DFT results

DFT-LDA run on ZnNiIrMo (I-4m2, tetragonal) finished: average volume per atom = 12.9 A^3/atom
HSE06 hybrid DFT run on SnRuCo₂ (Fm-3m, cubic) finished: average volume per atom = 14.4 A^3/atom
AM05 run on ordered Sc₀.₇₅In₀.₂₅N (P-43m, cubic) finished: average volume per atom = 14.6 A^3/atom
PET-OMat-S (machine-learned potential) run on NiLuF₆ (R-3, rhombohedral) finished: average volume per atom = 15.0 A^3/atom
PET-OMAD-S (machine-learned potential) run on BaSi2 (P4332) finished: average volume per atom = 24.8 A^3/atom; vs expt.: BaSi2 (P-3m1): volume = 25.20 Å³/atom (diffraction)
DFT-LDA run on cubic ZrC, -3% (110) biaxial strain finished: average volume per atom = 12.0 A^3/atom; vs expt.: unstrained ZrC (Fm-3m): volume = 12.98 Å³/atom (298 K, diffraction)
r2SCAN meta-GGA run on FrOsF6 (R-3m), +2% biaxial strain in the (10-10) plane finished: average volume per atom = 20.2 A^3/atom
r2SCAN meta-GGA run on ordered CuIn₀.₅Ga₀.₅O₂ (P-6m2, hexagonal) finished: average volume per atom = 12.3 A^3/atom
DFT (PBEsol) run on FePd₇ (Fm-3m, cubic) finished: average volume per atom = 14.3 A^3/atom
r2SCAN meta-GGA run on Ta₄N₃ (I4/mmm, tetragonal) finished: average volume per atom = 11.8 A^3/atom
HSE12 run on CuNbHf (P4/nmm, tetragonal) finished: average volume per atom = 17.3 A^3/atom
r2SCAN meta-GGA run on Al₇AgLa₂ (P4mm, tetragonal) finished: average volume per atom = 21.1 A^3/atom
DFT (PBEsol) run on Rb₃ClBr₂ (P-3m1, trigonal) finished: average volume per atom = 38.4 A^3/atom
SCAN run on Al₄YLi (P-3m1, trigonal) finished: average volume per atom = 19.2 A^3/atom
AM05 run on Mo₃Ti₃Ge₂Si (P-62m, hexagonal), under uniaxial strain of +2% in the [0001] direction finished: average volume per atom = 15.2 A^3/atom
DFT-LDA run on 1T-SnSe₂ finished: average volume per atom = 24.6 A^3/atom; vs expt.: volume = 25.73 Å³/atom (diffraction)